Simulation summary

strontium magnesium selenide Sr2MgSe3 (P-3m1); hybrid DFT (HSE06); theoretical bandgap 3.07 eV
Zn8SeTe7 (Pmm2), +1.2% shear strain between [100] and [001]; TPSSh; theoretical bandgap 1.77 eV
ordered Hf0.5Zr0.5Ta2MoC3 (Pm), +1.5% biaxial strain in the (010) plane, other dimensions held; DFT (r2SCAN); theoretical bandgap 0.00 eV
tin zirconium molybdenum sulfide SnZrMoS6 (P3m1); PBEsol+DMFT; theoretical bandgap 0.00 eV
palladium gold carbide Pd5AuC2 (C2), on the lattice of NiPd5C2; r²SCAN+rVV10; theoretical bandgap 0.00 eV
CO2 (P42/mnm), at 2 GPa; GW (G0W0 from r²SCAN); theoretical bandgap 10.59 eV
Ca2SnSiP4 (I-4), on the lattice of Cd2SnSiP4; WC; theoretical bandgap 1.48 eV
tin platinum sulfide SnPtS4 (Imma); hybrid DFT (HSE06); theoretical bandgap 1.67 eV
bismuth sulfide BiS2 (C2/m), +1.6% uniaxial strain along [001], other dimensions held; HSE06+D3(BJ); theoretical bandgap 1.78 eV [expt.: BiS2 (monoclinic high-pressure phase, C2/m): band gap = 1.1 eV (powder, UV-Vis-NIR spectroscopy)]
Sn3As4 (P-43m), at 1 GPa; B3PW91; theoretical bandgap 1.59 eV
half-Heusler TiCoSb; PBE0; theoretical bandgap 2.19 eV
intermetallic FeCoNi (Amm2), on the lattice of FePtNi; DFT (r2SCAN); theoretical bandgap 0.00 eV
Sc4P3Bi (Pm-3m); hybrid DFT (HSE06); theoretical bandgap 0.00 eV
VS2H (R3m), on the lattice of TaS2H; rMS-RPBEl; theoretical bandgap 0.53 eV
intermetallic AuPd2CoSn2 (P3m1); rMS-RPBEl; theoretical bandgap 0.00 eV
lead cadmium beryllium selenide Pb2Cd2BeSe5 (Cm); hybrid DFT (HSE06); theoretical bandgap 1.74 eV
titanium copper nickel boride Ti2Cu4Ni2B (I4/mmm), on the lattice of Ti2Rh4Ni2B; hybrid DFT (HSE06); theoretical bandgap 0.00 eV
magnesium tin fluoride MgSnF6 (Fm-3m); HSEsol; theoretical bandgap 7.37 eV
intermetallic Rh2Li3 (R-3m), at 4 GPa; WC; theoretical bandgap 0.00 eV
ordered Cs0.5K1.5S (Fmmm); DFT (r2SCAN); theoretical bandgap 2.44 eV
Sc4Sb3Se (Cmmm); DFT (r2SCAN); theoretical bandgap 0.00 eV
intermetallic Au8In3Sn (R3m); optPBE-vdW; theoretical bandgap 0.00 eV
intermetallic NiAu3In (I4mm), +2% biaxial strain in the (100) plane, other dimensions held; DFT (r2SCAN); theoretical bandgap 0.00 eV
yttrium indium sulfide Y4InS3 (I4/mmm); r²SCAN+SOC; theoretical bandgap 0.00 eV
intermetallic WIr3Ni4 (I4/mmm), on the lattice of WCo3Ni4; DFT (r2SCAN); theoretical bandgap 0.00 eV
ordered PbS0.4Se0.2Te0.4 (I4mm); HSEsol; theoretical bandgap 0.87 eV
9R-ZnS (R3m); hybrid DFT (HSE06); theoretical bandgap 3.34 eV [expt.: ZnS (sphalerite, F-43m): band gap = 3.6 eV]
intermetallic TiRhCoTl (F-43m); DFT (r2SCAN); theoretical bandgap 0.00 eV
intermetallic Zr2TiV6Mn3 (Immm), +1% uniaxial strain along [001], other dimensions held; HSEsol; theoretical bandgap 0.00 eV
In3AlGaP2As3 (Pm); SCAN+rVV10; theoretical bandgap 0.53 eV
C5H6N2O4 (P-1), +3% biaxial strain in the (010) plane, other dimensions held; DD-RSH-CAM; theoretical bandgap 7.86 eV
Rb2KAu3Bi2 (R-3m); SOGGA; theoretical bandgap 0.84 eV